Simulation summary

Calculations on ordered YSc₁.₅Al₀.₅N₃ [Cm] with DFT-PBEsol (remark: doubtful: the gap is so narrow that the bands may be inverted) yield a hole mass (harmonic mean over directions) of 0.516 m_e. Calculations on orthorhombic perovskite strontium zirconate [Pnma] with DFT-PBE (remark: doubtful) yield a hole mass (harmonic mean over directions) of 3.229 m_e. With MEAM (force field), we obtain for MnFe₂Ni₉ [Cmmm] (-1.5% (100) biaxial strain) a volume of 11 Å³/atom. With PET-OMAD-S (machine-learned potential), we obtain for ordered Sc₀.₅In₀.₂₅Al₀.₂₅N [P2/m] a bulk modulus of 207 GPa. Calculations on an ultrathin sheet of Sn₂SbPCl₂ (keeping the Sn₂AsPCl₂ lattice) with DFT (r2SCAN) yield a hole mass (harmonic mean over directions) of 0.166 m_e. Calculations on Mg₂TiSiO₆ [R3] with DFT-PBEsol yield a hole mass (harmonic mean over directions) of 1.610 m_e. With GFN1-xTB (tight binding), we obtain for ordered Sn₀.₃Si₀.₇ [R3m] a lowest optical phonon at the zone centre (negative if imaginary) of 28.81 cm⁻¹. Calculations on silver telluride [F4̄3m] (1 GPa) with DFT-PBE yield a lattice constant a of 6.600 Å, a density of 7.932 g/cm³, a mean distance to the nearest neighbour of 2.858 Å, a shortest distance from Ag to its first shell of neighbours of 2.858 Å, a longest distance from Ag to its first shell of neighbours of 2.858 Å and a change in volume of -1.608 %. Experiment gives Ag2Te (hessite, P21/c) at ambient pressure a density of 8.4 g/cm³ (calculated from X-ray cell). With DFT-PBEsol, we obtain for SnGe3 [R3m] (-1% biaxial strain in the (0001) plane) (remark: doubtful: the k-mesh, or the interpolation on it, may be too coarse) a density of states within about 0.2 eV of the Fermi level of 0.067 states/eV per atom. Calculations on TiNbPt₄Al₂ [P4/mmm] with DFT-PBE yield a volume of 16 Å³/atom. Calculations on HfZr₂S₆ [I4/mmm] with DFT-PBEsol yield a volume of 20 Å³/atom. With SevenNet-l3i5+D3(BJ) (machine-learned potential), we obtain for Mg3Cd3S4Se2 [Cm] a volume of 20 Å³/atom. Calculations on trigonal tellurium [P3₁21] with revPBE+D3(BJ) yield a lowest optical phonon at the zone centre (negative if imaginary) of 78.97 cm⁻¹. With PET-OMAD-S (machine-learned potential), we obtain for Ti3Al5 [P4/mmm] an energy of formation of -0.4 eV/atom. With rev-vdW-DF2, we obtain for ordered Cd₀.₅Zn₀.₅Te [P4̄m2] (remark: without LO-TO splitting) a top optical phonon of 147 cm-1. Calculations on WMo₅ [P4/mmm] (-2.4% [001] uniaxial strain) with DFT-PBEsol yield a density of states within about 0.2 eV of the Fermi level of 0.575 states/eV per atom, an energy relative to the unstrained cell of 12.20 meV/atom and a uniaxial stress, positive in tension of -10.79 GPa. Calculations on NaScO₂ [I4₁/amd] (3 GPa) with SevenNet-l3i5 (machine-learned potential) yield a volume of 11 Å³/atom. Measurements on NaScO2 (R-3m) at ambient pressure find a volume of 11.77 Å³/atom (diffraction). With PET-OMAD-S+D3(BJ) (machine-learned potential), we obtain for HfZrSnS₆ [P3m1] (+1% (0001) biaxial strain) an energy relative to the unstrained cell of 2.017 meV/atom and a mean in-plane stress, positive in tension of 1.554 GPa. With PET-OMat-S (machine-learned potential), we obtain for MgZnO2 [P-4m2] (-0.75% biaxial strain in the (001) plane) a volume of 12 Å³/atom. With MACE-MPA-0 (machine-learned potential), we obtain for NaCuLu2O4 [I-4m2] (remark: without LO-TO splitting) a top optical phonon of 438 cm-1. Calculations on fcc Ca [Fm-3m] with DFT (r2SCAN) yield a density of states within about 0.2 eV of the Fermi level of 1.126 states/eV per atom. Calculations on MgCo₇O₈ [P3m1] with MACE-MPA-0 (machine-learned potential) (remark: not the ground state) yield a volume of 12 Å³/atom. With DFT-PBE, we obtain for ScMnCo [Amm2] (-1% (100) biaxial strain) (remark: doubtful) a density of states within about 0.4 eV of the Fermi level of 1.070 states/eV per atom, a spin polarisation near the Fermi level of -0.34 %, a largest spin moment on one atom of 2.144 μB, an energy relative to the unstrained cell of 2.301 meV/atom and a mean in-plane stress, positive in tension of -2.613 GPa. Calculations on Ti₄CN₃ [Pmmm] (+3% (001) biaxial strain) with GFN1-xTB (tight binding) yield an energy relative to the unstrained cell of 22.45 meV/atom and a mean in-plane stress, positive in tension of 11.73 GPa.